MS0 gives Li5PSe [P4/mmm, No. 123] (fixed Li5PS cell) a calculated electronic band gap of 1.99 eV.
HSE12s gives HfSnPtSe6 [R3, No. 146] a calculated electronic band gap of 1.34 eV.
DFT-HSE06 gives Cu2HgTiS4 [I-42m, No. 121] a calculated electronic band gap of 1.28 eV.
B3PW91 gives Tl2CdZnF6 [P4/mmm, No. 123] (remark: doubtful: the step to a band edge, which was taken from another method's bands, may not hold here) a calculated electronic band gap of 5.37 eV.
DFT-HSE06 predicts that calcite CaCO3 has a calculated electronic band gap of 7.09 eV.
TASK gives V [Im-3m] a calculated electronic band gap of 0.00 eV. When it is measured, the band gap is 0 eV (a metal, no gap).
PBE0 gives CaMg5Bi4 [P-3m1, No. 164] a calculated electronic band gap of 1.11 eV.
DFT-PBEsol gives MgTi2C [R3m, No. 160] a calculated electronic band gap of 0.00 eV.
DFT-HSE06 predicts that Pb4CdS3Se2 [I4mm, No. 107] has a calculated electronic band gap of 0.77 eV.
DFT-r2SCAN gives WFe4 [Fmmm, No. 69] a calculated electronic band gap of 0.00 eV.
DD-RSH-CAM predicts that Ba2SnO4 [Pbam, No. 55] has a calculated electronic band gap of 4.90 eV.
DFT-HSE06 gives ScSb3Se3Te3 [Pm] a calculated electronic band gap of 0.79 eV.
DFT-HSE06 predicts that Hf3TiCN3 [P3m1, No. 156] has a calculated electronic band gap of 0.00 eV.
r2SCAN+D3(BJ) gives AuAsTe [Cm, No. 8] a calculated electronic band gap of 0.00 eV.
DFT-HSE06 gives GeO2 [I4/m, No. 87] a calculated electronic band gap of 5.05 eV. Experimentally, GeO2 (rutile, P42/mnm) has a band gap of 4.68 eV (10 K, optical absorption).
DFT-HSE06 predicts that CaCdGa3 [I-4m2] has a calculated electronic band gap of 0.00 eV.